Simulation summary

compound  symmetry  case  functional  remark  result  experiment
SiGeO4  Cmmm, no. 65  -  GGA-PBEsol  -  volume 8.8 Å³ per atom  -
SnSi3O8  P2/m  -  rev-vdW-DF2  -  hole mass (harmonic mean over directions) 1.407 m_e  -
Au4In7Bi  Amm2, no. 38  +2.4% equibiaxial strain in (100)  PET-OMat-S (machine-learned potential)  -  energy relative to the unstrained cell 4.818 meV/atom; mean in-plane stress, positive in tension 1.199 GPa  -
TiTaSiGe  Pmmm, no. 47  (001) in-plane biaxial strain of +2%, no out-of-plane cell relaxation  r²SCAN  -  density of states within about 0.2 eV of the Fermi level 0.444 states/eV per atom; energy relative to the unstrained cell 11.73 meV/atom; mean in-plane stress, positive in tension 5.877 GPa  -
Ga3P2Sb  Imm2, no. 44  -  GGA-PBE  -  formation energy -0.29 eV per atom  -
BeIBr  Ima2, no. 46  -2.4% equibiaxial strain in (001)  r2SCAN+D3(BJ)  -  volume 30.2 Å³ per atom  -
Ag4ClI3  P3m1  +2% uniaxial strain along [11-20], other dimensions held  PBE0@PBE  -  calculated band gap 2.89 eV  -
Mn2Pb2SnO8  C2, no. 5  -  PBE+U  -  volume 16.6 Å³ per atom  -
HfSnO4  Cmmm, no. 65  (100) in-plane biaxial strain of +1.6%, no out-of-plane cell relaxation  PBE0@PBE  -  calculated band gap 4.39 eV  -
SiSn  P6_3mc, no. 186  -0.5% equibiaxial strain in (0001)  TPSS  -  lowest optical phonon at the zone centre (negative if imaginary) 44.56 cm⁻¹  -
WSSe  -  2D form  LDA  -  ionization potential 5.60 eV  -
HfCrFe2  P4/mmm, no. 123  -3.6% uniaxial strain parallel to [001]  PW91  -  lowest optical phonon at the zone centre (negative if imaginary) 108.2 cm⁻¹  -
Ho2SmLa2Co15  P4/mmm, no. 123  -  GGA-PBE  -  formation energy 0.23 eV per atom  -
Li7TaO6  R3  -  GGA-PBEsol  -  formation energy -2.27 eV per atom  -
D022 VPd3  I4/mmm  -  MACE-MPA-0 (machine-learned potential)  not the ground state  volume 14.8 Å³ per atom  volume = 14.34 Å³/atom (diffraction)
Fe2Co3Pt  Cmmm, no. 65  -2% equibiaxial strain in (001)  PET-OMat-S (machine-learned potential)  -  energy relative to the unstrained cell 1.879 meV/atom; mean in-plane stress, positive in tension -0.697 GPa  -